Simulation summary

Within HSE06+D3, MoS₄W [Pc, No. 7] is found to have a computed band gap of 1.6 eV. In the lab, MoS4W (alloy, P63/mmc) shows a band gap of 1.4 eV (photoluminescence at ambient conditions). Within MACE-MPA-0 (machine-learned potential), Fe₄NbPt₅ [P4/mmm, No. 123] (remark: without LO-TO splitting) is found to have a top optical phonon of 239 cm-1. Within WC, In₃PtSn₂Sr₃ [P31m, No. 157] is found to have a density of states within about 0.4 eV of the Fermi level of 0.420 states/eV per atom. V_{Sr}× (site 1 of 2) in Fe₂O₉Sr₃Ti [P3̄m1, No. 164] (45-atom cell) was studied in optB88-vdW, where its density of states within about 0.4 eV of the Fermi level equals 0.290 states/eV per atom, its spin polarisation near the Fermi level equals -11.75 %, its net spin moment of the cell equals 19.59 μB and its largest spin moment on one atom equals 2.609 μB. Cl₄Cs₂I₂Sn [I4/mmm, No. 139] was studied in M06-SX, where its hole mass (harmonic mean over directions) equals 1.257 m_e. Within r2SCAN meta-GGA, a (110) slab of CoFe₂Ni₂Pt [P4mm, No. 99] (5.5 Å film) is found to have a work function of 4.8 eV. A (110) slab of NTiW [I4₁md, No. 109] (7.4 Å film) was studied in DFT-LDA (remark: doubtful: it includes the strain energy of another functional's geometry), where its surface energy equals 3.3 J/m2. Within rVV10, Pt₂Se₈SnV [C2/m, No. 12] (remark: doubtful: differences from other cells or methods may come from unequal k-meshes, smearings or other settings) is found to have a spin polarisation near the Fermi level of 45.82 %. Within BEEF-vdW, V_{N}× in GaNSc₃ [Pm3̄m, No. 221] (35-atom cell) is found to have a density of states within about 0.4 eV of the Fermi level of 0.586 states/eV per atom. A neutral Mo vacancy (next to 2 Mo and 6 Nb) in Nb2Mo3 [R-3m] (35-atom cell, Nb-rich) was studied in DFT (PBEsol), where its defect formation energy equals 3.3 eV. S₃Ti [P2₁/m, No. 11] was studied in r²SCAN+rVV10, where its computed widest gap near the Fermi level equals 0.502 eV and its computed gap between filled and empty levels equals 0.502 eV. As measured, S3Ti (P21/m) has a band gap of 1.3 eV. Within HSE06 hybrid DFT, a (111) film of Fr2PtI6 (about 13 Å thick (on the ordered crystal's own axes), with Rb for the outermost Fr) is found to have a computed smallest direct gap of 1.589 eV. Sb_{Te} in CsHgRbTe [F4̄3m, No. 216] (1 in 8) was studied in TASK, where its net spin moment of the cell equals 1 μB. V_{Pb}× (site 4 of 4) in Pb₈SSe₇ [Pmmm, No. 47] (32-atom cell) was studied in r2SCAN meta-GGA (remark: doubtful: the moment doesn't fit the electron count, so bands are partly filled on this k-mesh), where its net spin moment of the cell equals 0.758 μB and its largest spin moment on one atom equals 0.076 μB. Si_{Pt}× in Ni₂PtSi₃ [R3m, No. 160] (24-atom cell, from the pure elements) was studied in r2SCAN meta-GGA, where its defect formation energy equals 0.5 eV. Hg₃S₄Sn [I4̄2m, No. 121] was studied in DFT (PBEsol), where its computed band gap equals 0.5 eV.